Simulation summary

Cs<sub>2</sub>PdSe<sub>8</sub> [I4<sub>1</sub>/acd]; r2SCAN; lattice constant a 15.216 Å; lattice constant c 13.153 Å
rock-salt ZrC [Fm-3m]; revPBE; lattice constant a 4.726 Å [experimental value: a = 4.683 Å (NaCl type, 296 K)]
perovskite BaZrS<sub>3</sub> [Pnma]; revTPSS; lattice constant a 7.135 Å; lattice constant b 10.016 Å; lattice constant c 7.003 Å [experimental value: a = 7.076, b = 9.991, c = 7.027 Å (single crystal, 296 K, single-crystal X-ray diffraction, on the paper's own axes)]
CsVO<sub>3</sub> [Pbcm]; RPBE (remark: it relaxed far from the starting structure); lattice constant a 6.260 Å; lattice constant b 14.942 Å; lattice constant c 5.772 Å [experimental value: a = 5.393, b = 12.249, c = 5.786 Å (diffraction, on the paper's own axes)]
Bi<sub>7</sub>O<sub>5</sub>F<sub>11</sub> [C2]; PBE0 (remark: it relaxed far from the starting structure); lattice constant a 13.598 Å; lattice constant b 5.606 Å; lattice constant c 9.194 Å; cell angle β 96.02 degrees [experimental value: a = 13.524, b = 5.529, c = 9.189 Å (293 K, powder X-ray diffraction, on the paper's own axes)]
Fe<sub>3</sub>Al<sub>2</sub>Si<sub>3</sub>O<sub>12</sub> [Ia-3d]; r²SCAN+rVV10; lattice constant a 11.484 Å [experimental value: a = 11.528 Å (almandine, synthetic end member)]
Pr<sub>2</sub>Te<sub>4</sub>O<sub>11</sub> [C2/c]; r²SCAN+D4; lattice constant a 12.710 Å; lattice constant b 5.254 Å; lattice constant c 16.355 Å; cell angle β 105.89 degrees
full-Heusler Pd<sub>2</sub>TiSn; OFR2; lattice constant a 6.386 Å [experimental value: a = 6.335 Å (cubic MnCu2Al-type full Heusler, 300 K, powder XRD)]
millerite (NiS) [R3m]; vdW-DF3-opt2; lattice constant a 9.502 Å; lattice constant c 3.133 Å [experimental value: a = 9.607, c = 3.143 Å (millerite)]
InBr [Cmcm]; HSEsol; lattice constant a 4.476 Å; lattice constant b 12.175 Å; lattice constant c 4.548 Å [experimental value: a = 4.46, b = 12.39, c = 4.73 Å (diffraction, on the paper's own axes)]
NbI<sub>5</sub> [P-1]; r2SCAN; lattice constant a 7.259 Å; lattice constant b 7.837 Å; lattice constant c 10.588 Å; cell angle α 109.21 degrees; cell angle β 91.11 degrees; cell angle γ 116.08 degrees [experimental value: a = 7.591, b = 10.322, c = 6.977 Å (X-ray diffraction, on the paper's own axes)]
spinel Ni<sub>3</sub>S<sub>4</sub>; revPBE; lattice constant a 9.527 Å [experimental value: a = 9.52 Å (spinel)]